DFT results

- CuCo4Ni3 [P-4m2]: MACE-MPA-0 (machine-learned potential) V/N 11.1 Å³/atom
- Pb2ZrTiO6 [I4mm], -0.8% biaxial strain in the (001) plane: PBEsol V/N 13.3 Å³/atom
- WMo₃S₄Se₄ [P3m1]: PBE+D3(BJ) V/N 18.5 Å³/atom
- Sc2V2GeSi [P4mm]: PBE V/N 16.9 Å³/atom
- TbIrSi₂ [Immm]: PBE V/N 17.9 Å³/atom
- YAlO₃ [R3̄c]: PBE V/N 10.4 Å³/atom; vs expt.: YAlO3 (P63/mmc): volume 12.34 Å³/atom (diffraction)
- Mo4S4Se3Te [P3m1]: PBE+D3(BJ) V/N 18.9 Å³/atom
- Ag₂CuSn [P2₁/m], (100)-plane biaxial strain: +3%: PET-OMAD-S (machine-learned potential) V/N 17.0 Å³/atom
- CoPt₃GeSi₃ [Pm], (010)-plane biaxial strain: -2%: r2SCAN+rVV10 V/N 14.1 Å³/atom
- Sr₄IrNiO₈ [Cmmm]: PBE+U V/N 14.2 Å³/atom
- YSc2N3 [I4/mmm]: BLYP V/N 13.1 Å³/atom
- Li6CS [P-6m2]: PBEsol V/N 11.9 Å³/atom